DFT results

Calculations on GaInN<sub>2</sub> in Cc with HSE06 hybrid DFT yield a calculated width of the largest electronic gap close to E<sub>F</sub> of 1.629 eV and a calculated HOMO-LUMO gap of 1.629 eV. When In0.5Ga0.5N (alloy, wurtzite, P63mc) is measured, the band gap is 1.75 eV (film, 295 K, optical absorption).
With GGA-PBEsol, we obtain for the (10-10) surface of In<sub>3</sub>CuCa<sub>3</sub>Si<sub>2</sub> in P-62m (6.2 Å film) a surface energy per unit area of 1.05 J/m2.
With r2SCAN meta-GGA, we obtain for the point defect Cd<sub>Hg</sub> (site 1 of 3) in Zn<sub>4</sub>Hg<sub>3</sub>Te<sub>7</sub> in P1 (1 in 6) a unit cell dimension a of 4.448 Å, a b lattice parameter of 10.00 Å, a cell length c of 10.91 Å, an average bond length at the dopant site (4 nearest neighbors) of 2.817 Å and a relative change in volume per atom of -0.018 %.
Calculations on AgCu<sub>3</sub>Ba<sub>2</sub>O<sub>4</sub> in C2/m with GGA-PBEsol yield a mixing energy relative to BaAg<sub>2</sub>O<sub>2</sub> and BaCu<sub>2</sub>O<sub>2</sub> in the I41/amd structure of -3.435 meV/atom.